DFT results

Crystal & Symmetry & Case & Method & Remark & Result & lab value \\
\hline
tetragonal Ba$_{2}$CaNAs & No. 123 & - & PET-OMat-S (machine-learned potential) & - & bulk modulus B$_{0}$ 44 GPa & - \\
RuF2Br2 & Cmmm & - & optB88-vdW & not the ground state & bulk modulus B$_{0}$ 26 GPa & - \\
monoclinic FePt$_{2}$Pd$_{6}$ & No. 12 & - & EAM (force field) & - & mean atomic volume 14.3 Å³ per atom & - \\
cubic CaLu$_{2}$O$_{4}$ & No. 227 & - & CAM-B3LYP & - & calculated lowest direct band-gap energy E$_{dir}$ 8.564 eV; Hill shear modulus 55.99 GPa; Young's modulus (Voigt–Reuss–Hill average) 146.8 GPa; C$_{11}$ 181.3 GPa; C$_{12}$ 103.5 GPa; C$_{44}$ 71.49 GPa & - \\
monoclinic Zr$_{2}$Nb$_{2}$Ge$_{3}$ & No. 12 & (001) plane strained biaxially by +2.25% & HSE06 hybrid DFT & - & mean atomic volume 18.9 Å³ per atom & - \\
tetragonal La$_{2}$S$_{2}$Te & No. 139 & - & PET-OMAD-S (machine-learned potential) & - & mean atomic volume 29.4 Å³ per atom & - \\
Pd2PtHg2O8 & C2/m & - & HSE12 & - & calculated bandgap 2.60 eV & - \\
LaAgZn2 & Fm-3m & - & HSE06 hybrid DFT & doubtful: it includes the strain energy of another functional's geometry & heat of formation -0.29 eV per atom & - \\
BaAg2SnSe3Te & P1 & - & HSE06 hybrid DFT & - & calculated lowest direct band-gap energy E$_{dir}$ 1.175 eV & - \\
MnP-type ZrTe & Pnma & +3% shear strain between [010] and [001] & DFT (PBEsol) & - & density of states within about 0.2 eV of the Fermi energy 0.411 states/eV per atom; strain energy 3.282 meV atom⁻¹; shear stress 1.467 GPa & - \\
tetragonal CoPt$_{3}$ & No. 129 & - & r2SCAN-L & - & density of states within about 0.2 eV of the Fermi energy 1.340 states/eV per atom; spin polarization near E$_{F}$ -21.04 %; largest atomic spin magnetic moment 1.897 μ_B & CoPt3 (Pm-3m): ordered moment 1.64 μB (for Co, polarized neutron diffraction) \\
orthorhombic TiCl$_{2}$ & No. 42 & - & DD-RSH-CAM & - & calculated lowest direct band-gap energy E$_{dir}$ 1.574 eV & - \\
Ti3GaC & Pm-3m & -3% biaxial strain in the (001) plane & r2SCAN meta-GGA & - & mean atomic volume 13.6 Å³ per atom & - \\
Ag3In & I4/mmm & -1.6% uniaxial strain along [001] & mBEEF & - & density of states within about 0.2 eV of the Fermi energy 0.269 states/eV per atom; Fermi velocity averaged over the Fermi surface 13.80 10⁵ m/s; strain energy 0.537 meV atom⁻¹; longitudinal stress in uniaxial tension (+) or compression (−) -0.493 GPa & - \\
CsRbPdSi2 & P3m1 & - & LMBJ & - & average electron effective mass 0.35 m_e & - \\
orthorhombic BaCaSnAs$_{2}$ & No. 36 & - & HSE06 hybrid DFT & - & calculated lowest direct band-gap energy E$_{dir}$ 1.239 eV & - \\